compound; space group; case; method; bulk modulus [GPa]; expt.
Al3Ga5Te8; P3m1; -; PET-OMat-S+D3(BJ) (machine-learned potential); 20; -
CdHgS4Zn2; Cm; -; PBE; 58; -
GeSc4Te7; P-3m1; -; optB88-vdW; 42; -
δ-tungsten mononitride; -; -; CHGNet 0.3.0 (machine-learned potential); 340; bulk modulus = 342 GPa (powder, hydrostatic volume compression)
ε-FeSi-type nickel monosilicide; -; -; PBEsol; 200; bulk modulus = 161 GPa (powder, diamond anvil cell XRD at room temperature)
Hf4N7NbZr2; C2/m; -; MACE-MPA-0 (machine-learned potential); 267; -
Mg3Se4Zn; C2/m; -; MACE-MPA-0 (machine-learned potential); 64; -
AlGaInP3; Cm; -; PET-OMAD-S+D3(BJ) (machine-learned potential); 80; -
C2MoTi; P4/mmm; on the lattice of TiZrC2; PET-OMAD-S (machine-learned potential); 170; -
Al3NRh; Pm-3m; -; PET-OMat-S (machine-learned potential); 177; -
NaSbSe2; R-3m; -; r2SCAN; 40; -
Cd2SeTe; P4/mmm; at 1.5 GPa; PET-OMat-S (machine-learned potential); 58; -